r2SCAN run on monoclinic Sc6Ge2PTe3 (C2/m, no. 12) finished: lattice parameter a = 6.894 angstrom, cell length b = 11.94 angstrom, c-axis length = 7.055 angstrom
r2SCAN run on TiB (Pnma), Br substituting for B, 1 in 16 finished: lattice parameter a = 6.157 angstrom, cell length b = 3.087 angstrom, c-axis length = 4.596 angstrom, average distance from the impurity site to the 2 nearest atoms = 2.308 angstrom, volume change per atom = 3.058 %
PBEsol run on cubic Mn2CoSn (F-43m, no. 216), Fe_Sn, 25% Fe doping finished: lattice parameter a = 5.835 angstrom, average distance from the impurity site to the 8 nearest atoms = 2.372 angstrom, volume change per atom = -4.114 %
PBEsol run on tetragonal TbRu2P2 (I4/mmm, no. 139) finished: lattice parameter a = 4.005 angstrom, c-axis length = 9.487 angstrom, density ρ = 9.231 g/cc, average nearest-neighbor distance = 2.478 angstrom, shortest interatomic distance = 2.331 angstrom
r2SCAN+rVV10 run on trigonal VPt3S8 (P-3m1, no. 164), Fe_Pt (site 1 of 2), on 1 of 9 sublattice sites finished: lattice parameter a = 3.488 angstrom, c-axis length = 20.79 angstrom, average distance from the impurity site to the 6 nearest atoms = 2.297 angstrom, volume change per atom = -1.724 %
r2SCAN run on orthorhombic HfPdGe (Cmc2_1, no. 36) finished: lattice parameter a = 4.270 angstrom, cell length b = 7.393 angstrom, c-axis length = 6.629 angstrom, density ρ = 11.35 g/cc, average nearest-neighbor distance = 2.613 angstrom, average distance from Hf to its 14 nearest neighbors = 3.033 angstrom
r2SCAN run on SrPt5 (P6/mmm), Al substituting for Pt (6-fold site), 1 in 30 finished: lattice parameter a = 5.460 angstrom, c-axis length = 4.342 angstrom, average distance from the impurity site to the 6 nearest atoms = 2.630 angstrom, volume change per atom = 0.000 %
HSE06+D3 run on rhombohedral GaS (R-3m, no. 166), Al_Ga, 7.14% Al doping finished: lattice parameter a = 3.589 angstrom, c-axis length = 23.73 angstrom, average distance from the impurity site to the 4 nearest atoms = 2.338 angstrom, volume change per atom = -0.136 %
r2SCAN run on hexagonal Ru2B3 (P6_3/mmc, no. 194), Fe_Ru, on 1 of 16 sublattice sites finished: lattice parameter a = 2.901 angstrom, c-axis length = 12.71 angstrom, average distance from the impurity site to the 7 nearest atoms = 2.117 angstrom, volume change per atom = -0.990 %
HSE06 run on orthorhombic SiO2 (Pnnm, no. 58), N_O (site 1 of 3), 3.12% N doping finished: lattice parameter a = 5.054 angstrom, cell length b = 8.898 angstrom, c-axis length = 8.680 angstrom, average distance from the impurity site to the 2 nearest atoms = 1.705 angstrom, volume change per atom = 0.555 %
r2SCAN run on In6N5As (Cm) finished: lattice parameter a = 6.323 angstrom, cell length b = 11.02 angstrom, c-axis length = 6.311 angstrom
r2SCAN run on tetragonal La2Pt4GeSi3 (P-4m2, no. 115) finished: lattice parameter a = 4.334 angstrom, c-axis length = 9.880 angstrom
r2SCAN run on rhombohedral Ti3NiS6 (R-3, no. 148) finished: lattice parameter a = 5.882 angstrom, c-axis length = 16.94 angstrom, density ρ = 3.873 g/cc, average nearest-neighbor distance = 2.388 angstrom, shortest interatomic distance = 2.376 angstrom; vs expt.: a = 5.88, c = 16.98 Å (diffraction)
HSE06 run on monoclinic Pb2RuBiO6 (P2_1/c, no. 14) (remark: not the ground state) finished: lattice parameter a = 5.637 angstrom, cell length b = 6.160 angstrom, c-axis length = 10.09 angstrom, density ρ = 9.379 g/cc, average nearest-neighbor distance = 2.099 angstrom, interaxial angle β in the conventional cell = 124.0 degrees
r2SCAN run on L21 HfNi2Sn finished: lattice parameter a = 6.227 angstrom, density ρ = 11.40 g/cc, average nearest-neighbor distance = 2.696 angstrom, shortest interatomic distance = 2.696 angstrom; vs expt.: a = 6.237 Å (AlCu2Mn type, powder), density = 11.35 g/cm³ (AlCu2Mn type, powder, X-ray density)
r2SCAN run on SrLa3Li2 (P4/mmm) finished: lattice parameter a = 3.930 angstrom, c-axis length = 13.63 angstrom, density ρ = 4.086 g/cc, average nearest-neighbor distance = 3.447 angstrom, average distance from Li to its 13 nearest neighbors = 3.567 angstrom